orthorhombic GeSe was studied in PBE+D3 (remark: D3 may have made this false), where its length of lattice vector a equals 10.953 Å, its cell length b equals 3.875 Å and its lattice parameter c equals 4.434 Å. In experiments on it, a = 10.833, b = 3.836, c = 4.395 Å (orthorhombic alpha-GeSe, single crystal, 250.7 K, Pnma setting, single-crystal XRD, on the paper's own axes).
cooperite (PtS) was studied in r²SCAN0, where its length of lattice vector a equals 3.489 Å and its lattice parameter c equals 6.060 Å. Experimentally, it has a = 3.47, c = 6.11 Å (X-ray powder diffraction).
hexagonal BaSn₅ [P6/mmm] was studied in AM05, where its length of lattice vector a equals 5.349 Å and its lattice parameter c equals 7.046 Å. As measured, it has a = 5.37, c = 7.097 Å (hexagonal, single crystal, 300 K, single-crystal X-ray diffraction).
cotunnite-type BaH₂ was studied in optB88-vdW, where its length of lattice vector a equals 6.760 Å, its cell length b equals 4.120 Å and its lattice parameter c equals 7.840 Å. Measurements on it find a = 6.792, b = 4.168, c = 7.858 Å (diffraction, on the paper's own axes).
marcasite-type RuP₂ [Pnnm] was studied in PBE+D3, where its length of lattice vector a equals 5.101 Å, its cell length b equals 5.871 Å and its lattice parameter c equals 2.861 Å. When it is measured, a = 5.117, b = 5.891, c = 2.871 Å (diffraction, on the paper's own axes).
Within PBE+D3, beta-FeB is found to have a length of lattice vector a of 5.352 Å, a cell length b of 2.926 Å and a lattice parameter c of 3.964 Å. Measurements on FeB (Pnma) find a = 5.51, b = 2.95, c = 4.06 Å (powder, room-temperature XRD, on the paper's own axes).
Within revTPSS, Ti3O5(OH)2 [C2/m] is found to have a length of lattice vector a of 16.344 Å, a cell length b of 3.768 Å, a lattice parameter c of 9.426 Å and a β of 99.58 °.
Heusler Cu₂MnIn was studied in vdW-DF-cx, where its length of lattice vector a equals 6.115 Å. In the lab, it shows a = 6.206 Å (L21, 298 K).
Ag7PbP3S12 [P21/c] was studied in optB86b-vdW, where its length of lattice vector a equals 10.806 Å, its cell length b equals 9.769 Å, its lattice parameter c equals 21.224 Å and its β equals 118.94 °.
orthorhombic ScSI [Pmmn] was studied in BLYP (remark: it relaxed far from the starting structure), where its length of lattice vector a equals 4.011 Å, its cell length b equals 5.152 Å and its lattice parameter c equals 15.226 Å.
Lu5Si3 [P63/mcm] was studied in DFT-PBEsol, where its length of lattice vector a equals 8.124 Å and its lattice parameter c equals 6.048 Å. As measured, it has a = 8.241 Å (Mn5Si3 type).
Within BLYP, scheelite-type CaMoO₄ [I4₁/a] is found to have a length of lattice vector a of 5.340 Å and a lattice parameter c of 11.723 Å. Experimentally, it has a = 5.226, c = 11.43 Å (scheelite, 298 K, X-ray diffraction).